DFT results

crystal	space group	case	method	remark	result	experiment
Zr$_{3}$Ta$_{2}$AlC$_{2}$ (zirconium tantalum aluminum carbide)	P3m1, trigonal	-	SevenNet-0 (machine-learned potential)	-	shear modulus (Hill average) 47.42 GPa; Young's modulus (Hill average) 126.9 GPa; elastic constant C11 202.9 GPa; elastic constant C12 99.68 GPa; elastic constant C13 93.57 GPa; elastic constant C33 198.0 GPa	-
SrPtAs$_{2}$ (strontium platinum arsenide)	P2/m, monoclinic	-	DFT-HSE06	-	elastic Debye temperature 236.9 K	-
Ca$_{3}$F$_{2}$Si	Cmcm, orthorhombic	-	PBE0	-	bulk modulus 46 GPa	-
AgAlSnS$_{4}$ (silver aluminum tin sulfide)	I$\bar{4}$, tetragonal	-	MACE-MPA-0 (machine-learned potential)	-	elastic constant C44 23.78 GPa; Poisson's ratio (Hill average) 0.292; longitudinal speed of sound in a polycrystal 3.697 km/s; transverse speed of sound in a polycrystal 2.004 km/s; elastic Debye temperature 228.7 K	-
C$_{3}$GeSnZr$_{3}$	Amm2, orthorhombic	-	DFT-r2SCAN	-	energy of formation 0.16 eV/atom	-
HfSn$_{3}$O$_{8}$ (hafnium tin oxide)	P$\bar{4}$m2, tetragonal	-0.5% uniaxial strain parallel to [001]	DFT-r2SCAN	-	static permittivity 9.5	-
MnGe	P6/mmm	on the lattice of MnSn	optB88-vdW+SOC	-	computed band gap 0.00 eV	unstrained MnGe (P213): band gap = 0 eV (a metal, no gap)
Mn3CuN	P-4m2	on the lattice of Mn3GaN	optB88-vdW	-	computed band gap 0.00 eV	-
CaAlSi	Imma	-	DFT-HSE06	-	computed band gap 0.00 eV	CaAlSi (phase not stated): band gap = 0 eV (a metal, no gap)
Au2ZnGeTe4	I-4	-	DFT-r2SCAN	-	lowest optical phonon at the zone centre (negative if imaginary) 18.71 cm⁻¹	-
AsGaInSb	Cc, monoclinic	-	DFT-PBEsol	-	volume 28.2 Å³/atom	-
S$_{3}$SeTe$_{4}$Zn$_{8}$	P3m1, trigonal	-	DFT-r2SCAN	-	volume 24.4 Å³/atom	-
Ga$_{2}$Se$_{2}$Te	I4$_{1}$md, tetragonal	-	PBEsol+SOC	-	volume 28.2 Å³/atom	volume = 28.26 Å³/atom (diffraction)
ScCuSi	P63/mmc	-1.6% biaxial strain in the (0001) plane	DFT-PBEsol	-	volume 15.2 Å³/atom	-
intermetallic W$_{2}$Ni	Cmmm, orthorhombic	-	MACE-MPA-0 (machine-learned potential)	without LO-TO splitting	top optical phonon 197 cm-1	-
intermetallic CrFe$_{2}$Pd$_{2}$	I4/mmm, tetragonal	-	DFT-PBEsol	doubtful	transverse speed of sound in a polycrystal 2.781 km/s; elastic Debye temperature 399.5 K	-
intermetallic LaZr$_{3}$	P$\bar{6}$m2, hexagonal	-	DFT-PBEsol	-	volume 24.6 Å³/atom	-
O$_{2}$SbSc$_{2}$	I4/mmm, tetragonal	-	MACE-MPA-0 (machine-learned potential)	-	bulk modulus 84 GPa	-
intermetallic TaNb$_{2}$Co$_{6}$Cu$_{3}$	Immm, orthorhombic	-	DFT-PBEsol	-	mean distance from Ta to its 8 nearest neighbours 2.499 Å	-
intermetallic Ti$_{3}$MoAl$_{4}$	C2, monoclinic	-	DFT-PBEsol	-	volume 15.6 Å³/atom	-
SnPt4S3Se7	P3m1	-	vdW-DF-cx	-	density of states within about 0.4 eV of the Fermi level 0.254 states/eV per atom	-
BaIS	Immm, orthorhombic	-	DFT-PBEsol	-	computed smallest direct gap 2.237 eV	-
GdInO3	R-3c	-	DFT-r2SCAN	-	net moment 1.40 μB/atom	-
HgMgSeTe	P3m1, trigonal	-	DFT-r2SCAN	-	lowest optical phonon at the zone centre (negative if imaginary) 19.09 cm⁻¹	-